DFT results

Crystal	Symmetry	Method	Heat of formation [eV atom⁻¹]	observed
Hf$_2$CaN$_3$	C2/m, no. 12	r²SCAN	-1.84	-
Rb2Ra5Pd2Te2	P-3m1	r2SCAN+rVV10	-0.83	-
Na4MgFe3(PO4)4	P-1	r2SCAN+U	-2.43	-
SnLaF	P4/nmm, no. 129	r²SCAN	-2.19	-
ScSbS$_3$	Pnma, no. 62	r2SCANh	-1.22	-
Ga$_4$In$_6$Sc$_2$Bi$_4$O$_{21}$	Cm, no. 8	r²SCAN	-1.92	-
Sc$_4$Ca$_3$O$_8$	R$\bar{3}$m, no. 166	HSE	-3.16	-
Sr$_2$Se$_7$O$_{16}$	P1, no. 1	GGA-PBEsol	-1.23	-
CdBaSiS$_4$	Ama2, no. 40	GGA-PBEsol	-1.19	-
ordered Mg$_{0.5}$Cd$_{0.5}$Sb	P2$_1$/c, no. 14	r2SCAN+rVV10	-0.22	-
InNaSb$_2$	P$\bar{4}$2$_1$m, no. 113	r²SCAN	-0.30	-
IrThSb	F$\bar{4}$3m, no. 216	r²SCAN	-1.05	-
InS	P2/m, no. 10	r²SCAN	-0.70	InS (Pnnm): formation enthalpy -138.1 kJ/mol (298.15 K)
α-KNO3	Pnma	r²SCAN	-1.06	formation enthalpy -494.5 kJ/mol (298.15 K, National Bureau of Standards evaluation of thermochemical measurements)
Sr$_5$Ge$_2$N$_6$	C2/c, no. 15	r²SCAN	-0.81	-
LuY2ScGa2Sb2O14	C2/m, No. 12	r²SCAN	-2.78	-